{"compound": "CoMn2Ni", "space_group": "Pmmm", "system": "ε_biax = +2% in the (001) plane", "method": "AM05", "magnetic moment per atom [μB per atom]": 0.0}
{"compound": "CsCuF6V", "space_group": "C2/c", "method": "r2SCAN", "magnetic moment per atom [μB per atom]": 0.0}
{"compound": "Ni4Pt", "space_group": "R-3m", "system": "ε_biax = +2% in the (0001) plane", "method": "PBE", "magnetic moment per atom [μB per atom]": 0.6}
{"compound": "CoCuPd", "space_group": "P-3m1", "method": "PW91", "magnetic moment per atom [μB per atom]": 0.6}
{"compound": "NiO", "system": "two-dimensional structure, biaxial strain ε_∥ = +0.75%", "method": "HSE03", "remark": "doubtful: the cells may be in different spin or electronic states, so their differences needn't come from the stated change", "magnetic moment per atom [μB per atom]": 0.7}
{"compound": "Co2GeSi", "space_group": "P4/mmm", "system": "on the lattice of Ru2GeSi", "method": "WC", "magnetic moment per atom [μB per atom]": 0.3}
{"compound": "Co3Li4O8Ta", "space_group": "R-3m", "system": "-4.5% [0001] uniaxial strain", "method": "PBEsol", "remark": "doubtful", "magnetic moment per atom [μB per atom]": 0.6}
{"compound": "Pb2TiRuO6", "space_group": "Pmm2", "system": "on the lattice of Ba2TiRuO6", "method": "PBEsol", "remark": "doubtful", "magnetic moment per atom [μB per atom]": 0.1}
{"compound": "CuNd2O4", "space_group": "Fmmm", "method": "r2SCAN", "magnetic moment per atom [μB per atom]": 0.0}
{"compound": "CuMgO3Zn", "space_group": "P3m1", "method": "PBEsol", "magnetic moment per atom [μB per atom]": 0.1}
{"compound": "CuIn2O6Sn", "space_group": "P-6m2", "system": "at a pressure of 5 GPa", "method": "PBEsol", "magnetic moment per atom [μB per atom]": 0.1}
{"compound": "CoFeNiPt", "space_group": "Pmmm", "system": "ε_biax = +2.4% in the (010) plane", "method": "PW91", "magnetic moment per atom [μB per atom]": 1.4, "measured": "unstrained Fe0.25Co0.25Ni0.25Pt0.25 (alloy, Fm-3m): saturation moment per atom 1.464 μB (magnetization isotherm at 50 K)"}
{"compound": "Ca2EuGe3O9", "space_group": "P-1", "method": "PBE+U", "magnetic moment per atom [μB per atom]": 0.5}
{"compound": "ordered Ge0.5Sn0.5MoTe3", "space_group": "R3", "system": "biaxially strained by -1.5% in the (0001) plane, cell otherwise fixed", "method": "rev-vdW-DF2", "magnetic moment per atom [μB per atom]": 0.4}
{"compound": "Ag2Ru", "space_group": "Fm-3m", "method": "PBE", "magnetic moment per atom [μB per atom]": 0.6}
{"compound": "CrHfN3Zr", "space_group": "I4mm", "method": "r2SCAN", "magnetic moment per atom [μB per atom]": 0.5}
{"compound": "Sr3Fe2O5", "space_group": "Immm", "system": "+1% biaxial strain in the (001) plane, other dimensions held", "method": "HSEsol", "remark": "doubtful", "magnetic moment per atom [μB per atom]": 0.8}
{"compound": "cubic spinel CdCr2O4", "system": "ferromagnetic (001) planes stacked antiferromagnetically", "method": "PBE", "magnetic moment per atom [μB per atom]": 0.0}
{"compound": "AuNiO2", "space_group": "P63/mmc", "method": "PBE", "magnetic moment per atom [μB per atom]": 0.2}
{"compound": "CuMg2O4Zn", "space_group": "Amm2", "method": "PBE", "magnetic moment per atom [μB per atom]": 0.1}
{"compound": "BiSe4V", "space_group": "P-6m2", "system": "ε_biax = +1.5% in the (0001) plane", "method": "HSE06", "magnetic moment per atom [μB per atom]": 0.2}
{"compound": "NiPd", "space_group": "P-6m2", "system": "ε_biax = +2.25% in the (10-10) plane", "method": "AM05", "magnetic moment per atom [μB per atom]": 0.5}
{"compound": "CoRh", "space_group": "Cmmm", "method": "WC", "magnetic moment per atom [μB per atom]": 1.1}
{"compound": "CoNiF4", "space_group": "I4/mcm", "method": "PBE+U", "magnetic moment per atom [μB per atom]": 0.0}